[DFT-r2SCAN] HNbSnTe (R3m): volume = 20.4 Å^3/atom
[DFT-r2SCAN] B₄NZr₃ (R-3m): volume = 10.8 Å^3/atom
[DFT-r2SCAN] Li2ThMoN4 (I-42m): volume = 12.1 Å^3/atom
[DFT-r2SCAN] ScH (P42/mmc): volume = 13.3 Å^3/atom
[r²SCAN+rVV10] K2CN2 (C2/m): volume = 17.5 Å^3/atom
[DFT-r2SCAN] Hg₂Li₂Zn (P4/m): volume = 17.3 Å^3/atom
[DFT-r2SCAN] Pt₅Zn₃ (Cmmm): volume = 14.5 Å^3/atom
[DFT-HSE06] KS₂Tl (I-42d): volume = 30.8 Å^3/atom
[r²SCAN+rVV10] CsInSiS4 (P4/nbm): volume = 32.7 Å^3/atom
[r²SCAN+rVV10] AlF₆Na₃ (Pa-3), nonmagnetic calculation: volume = 13.6 Å^3/atom [experiment: AlF6Na3 (P21/c): volume 11.75 Å³/atom (diffraction)]
[DFT-r2SCAN] Be₂I₇Li₃ (C2): volume = 33.5 Å^3/atom
[r²SCAN+rVV10] BaHg2Tl6 (P4/mmm): volume = 29.9 Å^3/atom